Calculated properties

formula, space group, case, theory, remark, result, observed
Mg₂CdSc₆Hg₃, Cmmm, keeping the Mg₂CdSc₆Zn₃ lattice, WC, -, mean density of states in a window of roughly ±0.4 eV centred on E_F 0.995 states/eV per atom, -
YCo₃B₂, P6/mmm, at a pressure of 10 GPa, LAK, -, calculated E_gap 0.0 eV, "YCo3B2 (P6/mmm) at ambient pressure: band gap = 0 eV (a metal, no gap)"
In₂Al₃As₃Sb₂, R3m, -, PET-OMat-S (machine-learned potential), -, formation energy -0.2 eV/atom, -
Pt₂B, P6₃/mmc, -, r²SCAN, -, "mean density of states in a window of roughly ±0.2 eV centred on E_F 0.540 states/eV per atom; Drude ħω_p (rms average over x, y and z) 5.945 eV; in-plane Drude plasma frequency 6.072 eV; ħω_p,c 5.683 eV; ⟨ρλ⟩ (orientational average) 8.578 10⁻¹⁶ Ω m²; product of resistivity and electron mean free path in the ab plane 8.072 10⁻¹⁶ Ω m²", -
In₂GaTeSe₂, P3m1, +1.6% uniaxial strain parallel to [11-20], r2SCAN+D3(BJ), -, minimum optical phonon frequency ω_min at the Γ point (imaginary modes negative) 13.20 cm-1, -
Mg3ZnCd, Imm2, at 2 GPa, HSEsol, -, volume per atom 20 Å³ per atom, -
Li₂CdSiSe₃Te, Cm, -, PET-MAD-S 1.6 (machine-learned potential), -, volume per atom 25 Å³ per atom, -
Ga₃AlPSb₃, Pmm2, -, HSE06, -, calculated E_g^dir 0.852 eV; hole conductivity effective mass (directional harmonic mean) 0.134 m_0; G_H 37.96 GPa; Hill Young's modulus E_H 94.26 GPa; Poisson's ratio (Hill) 0.242; empirical Vickers hardness estimate 5.732 GPa, -
TiV4W, F-43m, -1% biaxial strain in the (001) plane, r²SCAN, -, theoretical density 8.502 g/cm^3; average nearest-neighbor distance ⟨d_NN⟩ 2.592 angstrom; min. Ti–1NN distance 2.881 angstrom; largest Ti–ligand distance in the first coordination shell 3.023 angstrom; out-of-plane strain normal to (001) 1.245 %, -
ordered Mg₀.₂₅Zn₀.₇₅O, Cmmm, -1.6% uniaxial strain parallel to [100], HSE06, -, calculated E_gap 3.2 eV, "Mg0.25Zn0.75O (alloy, wurtzite, P63mc): band gap = 3.8 eV (film, 300 K, optical absorption)"
HgMg₃TeSe₃, R3m, -, GGA-PBEsol, -, polycrystalline longitudinal sound velocity 3.673 km/s; polycrystalline transverse sound velocity 1.719 km/s; θ_D^el 188.9 K, -
Sr₂BiF₂, I4/mmm, -, SevenNet-0 (machine-learned potential), -, formation energy -2.7 eV/atom, -
CaLa₂Ga₃, P4/mmm, -, MACE-MPA-0 (machine-learned potential), -, formation energy -0.5 eV/atom, -
NbPd₂P₂, P-3m1, -, GGA-PBEsol, -, mean density of states in a window of roughly ±0.2 eV centred on E_F 0.545 states/eV per atom; G_H 52.95 GPa; Hill Young's modulus E_H 144.7 GPa; elastic stiffness constant C11 249.8 GPa; elastic stiffness constant C12 136.9 GPa; elastic stiffness constant C13 154.2 GPa, -
CuAuSn, I4/mmm, +1.5% uniaxial strain parallel to [110], r2SCAN+SOC, -, mean density of states in a window of roughly ±0.2 eV centred on E_F 0.287 states/eV per atom; total energy per atom referenced to zero strain 1.156 meV atom⁻¹; uniaxial stress σ (positive in tension) 1.095 GPa, -
TaMo₆, R-3m, -, r²SCAN, without LO-TO splitting, highest Γ-point phonon frequency 234 cm-1, -
Ru₃Zr₂Si, P-3m1, -, PET-OMAD-S (machine-learned potential), -, "G_H 98.29 GPa; Hill Young's modulus E_H 255.2 GPa; Γ-point frequency of the computational cell's topmost phonon branch 251.7 cm-1; E_mix (ref. RuSi and RuZr, both Pm-3m) -11.06 meV atom⁻¹; Poisson's ratio (Hill) 0.298; polycrystalline longitudinal sound velocity 6.062 km/s", -
wurtzite-stannite copper zinc silicon sulfide, -, (001) in-plane biaxial strain of +0.75%, GGA-PBEsol, -, total energy per atom referenced to zero strain 1.061 meV atom⁻¹; avg. in-plane stress (+ = tension) 1.281 GPa, -
antimony pentasulfide, C2/c, -, optB86b-vdW, doubtful: it includes the strain energy of another functional's geometry, formation energy 0.0 eV/atom, -
ordered In₀.₈Al₀.₂As, Imm2, -, r²SCAN, -, formation energy -0.4 eV/atom, -
silicon carbide, Imm2, "under biaxial strain of +3% in the (001) plane, other dimensions fixed", SCAN0, -, calculated E_gap 1.9 eV, "unstrained SiC (2H, P63mc): band gap = 3.33 eV (indirect)"
Cd5S3Te2, Imm2, -, GGA-PBEsol, -, G_H 16.07 GPa; Hill Young's modulus E_H 43.63 GPa; Poisson's ratio (Hill) 0.358; polycrystalline longitudinal sound velocity 3.664 km/s; polycrystalline transverse sound velocity 1.725 km/s, -
PbMgC₂O₆, R-3, -, GGA-PBEsol, -, elastic stiffness constant C33 88.75 GPa; elastic stiffness constant C44 31.76 GPa; Poisson's ratio (Hill) 0.318; polycrystalline longitudinal sound velocity 5.213 km/s; polycrystalline transverse sound velocity 2.696 km/s; θ_D^el 396.9 K, -
Sc₂SbAsSe₆, Pm, -, N12, doubtful: it includes the strain energy of another functional's geometry, "E_mix (ref. ScAsSe₃ and ScSbSe₃, both P21/m) 4.703 meV atom⁻¹", -